Simulation summary

formula	space group	case	method	remark	result	experiment
hexagonal Na2MgSn	P63/mmc, hexagonal	+2% uniaxial strain along [0001]	DFT (PBEsol)	-	total energy per atom referenced to zero strain 1.056 meV atom⁻¹; uniaxial stress (tension positive) 0.692 GPa	-
triclinic Ba2LaRuO6	P-1, triclinic	+2% uniaxial strain along [100]	DFT (PBEsol)	-	maximum first-shell bond length around ruthenium 1.955 angstrom; average transverse strain -0.923 %	-
cubic cobalt monosilicide	F-43m, cubic	-	WC	-	density of states within about 0.2 eV of the Fermi energy 0.490 states/eV per atom; Fermi velocity averaged over the Fermi surface 5.826 10⁵ m/s; total-energy difference E − E_P213 1069 meV atom⁻¹	-
tetragonal GeScInSe4	I-4m2, tetragonal	-3% uniaxial strain along [001], other dimensions held	DFT (PBEsol)	-	mean nearest-neighbour distance 2.645 angstrom; distance from indium to the closest atom in its first coordination shell 2.699 angstrom; maximum first-shell bond length around indium 2.737 angstrom	-
Ca2CoSi2O7	P-421m	spins alternating (100) planes	DFT (PBE)	-	cell volume per atom 13.1 Å3/atom	Ca2CoSi2O7 (P-421m): volume = 12.89 Å³/atom (297 K, diffraction)
monoclinic SnSiO4	P21/c, monoclinic	-	WC	-	computed smallest direct gap 2.071 eV	-
Mn3Co3GaGe	P4mm	-	DFT (PBEsol)	-	cell volume per atom 11.5 Å3/atom	-
rock salt cesium chloride	Fm-3m, cubic	-	GW (G₀W₀@PBE)	-	computed smallest direct gap 7.687 eV	CsCl (CsCl type, Pm-3m): band gap = 8.3 eV (mostly low-temperature values)
SmNi2Sb2	P4/nmm	-	DFT (PBE)	-	E_form -0.61 eV per atom	-
orthorhombic NbTi2Si6	C222, orthorhombic	-	DFT (PBEsol)	-	density of states within about 0.2 eV of the Fermi energy 0.308 states/eV per atom	-
tetragonal Ga6P5As	P-4m2, tetragonal	-1% uniaxial strain along [100]	revPBE	-	directionally averaged hole effective mass (harmonic mean) 0.210 m_e	-
orthorhombic In2AuGaP4	Pmm2, orthorhombic	-	PET-MAD-S 1.6 (machine-learned potential)	-	VRH shear modulus G 22.35 GPa; E_VRH 60.98 GPa; νH 0.364; isotropic aggregate VP 4.330 km/s; polycrystalline transverse sound velocity 2.002 km/s; elastic-constant Debye temperature TD 235.8 K	-
Nb4CAs3	P3m1	-	DFT (PBE)	doubtful: it includes the strain energy of another functional's geometry	E_form -0.40 eV per atom	-
tetragonal Cr2OSe	P-4m2, tetragonal	spins alternating (100) planes	DFT-LDA	-	computed band gap Eg 0.00 eV	-
Ta2CN	Pmmm	-	SCAN	-	density of states within about 0.4 eV of the Fermi energy 0.350 states/eV per atom	-
tetragonal RuIrGa2	P4/mmm, tetragonal	-	PET-OMat-S (machine-learned potential)	without LO-TO splitting	highest phonon wavenumber at q = 0 (without LO–TO splitting) 238 cm⁻¹	-
trigonal GeSi2	P3m1, trigonal	-1% uniaxial strain along [0001]	PET-OMat-S (machine-learned potential)	without LO-TO splitting	highest phonon wavenumber at q = 0 (without LO–TO splitting) 479 cm⁻¹	-
tetragonal Ag3Sn4	I4/mmm, tetragonal	-	DFT (PBEsol)	-	cell volume per atom 22.1 Å3/atom	-
tetragonal lead iron tantalate	P4/mmm, tetragonal	-	WC	not the ground state	density of states within about 0.2 eV of the Fermi energy 0.271 states/eV per atom; spin polarization near EF -51.09 %; largest local magnetic moment (spin contribution) 3.410 μB	Pb2FeTaO6 (alloy, R3m): ordered moment = 3.08 μB (for Fe, 10 K, neutron powder diffraction)
hexagonal WMoN2	P63/mmc, hexagonal	-	PET-OMat-S (machine-learned potential)	-	elastic modulus C44 221.2 GPa; νH 0.254; isotropic aggregate VP 7.247 km/s; polycrystalline transverse sound velocity 4.160 km/s; elastic-constant Debye temperature TD 634.5 K	-
tetragonal trimolybdenum phosphide	I-42m, tetragonal	-	DFT (PBEsol)	-	density of states within about 0.4 eV of the Fermi energy 0.682 states/eV per atom	-
tetragonal Ni2Cu2N	P4/mmm, tetragonal	-	SevenNet-0 (machine-learned potential)	-	K0 215 GPa	-
cubic Mn6AlGaC2	Fm-3m, cubic	spins alternating (111) planes	DFT (PBE)	-	cell volume per atom 11.2 Å3/atom	-
tetragonal MnHg	P4/mmm, tetragonal	on the lattice of PdHg	DFT (PBE)	-	isotropic aggregate VP 3.218 km/s; polycrystalline transverse sound velocity 1.554 km/s; elastic-constant Debye temperature TD 197.6 K	-
tetragonal Rb2Sn2H5Br	P4/mmm, tetragonal	at 1 GPa	MACE-MPA-0 (machine-learned potential)	-	cell volume per atom 21.4 Å3/atom	-
tin(II) selenide	-	2D sheet	DFT (PBEsol)	-	IP 4.13 eV	-
orthorhombic Sc4GaN5	Immm, orthorhombic	-	DFT (PBEsol)	without LO-TO splitting	highest phonon wavenumber at q = 0 (without LO–TO splitting) 658 cm⁻¹	-
triclinic In2Al2As2SbP	P1, triclinic	P1 order with 67% unlike pairs	LAK	doubtful: it includes the strain energy of another functional's geometry	total-energy difference E − E(ordered Pm) -7.937 meV atom⁻¹	-
InGaAl2O6	R3	-2% uniaxial strain along [0001]	PET-OMAD-S (machine-learned potential)	-	total energy per atom referenced to zero strain 3.381 meV atom⁻¹; uniaxial stress (tension positive) -5.537 GPa	-
ZnH2O2	-	2D sheet	DFT (r2SCAN)	-	distance between the outermost atomic planes 3.986 angstrom; a 3.177 angstrom; ⟨dNN⟩ (Zn site, 6-fold coordination) 2.104 angstrom	-
monoclinic CdSnSi2O7	C2, monoclinic	-	PBE+D3(BJ)	-	E_form -2.22 eV per atom	-
monoclinic SnGeSi2O8	C2, monoclinic	+1.6% uniaxial strain along [100]	PBE+D3(BJ)	-	me* 0.56 m_e	-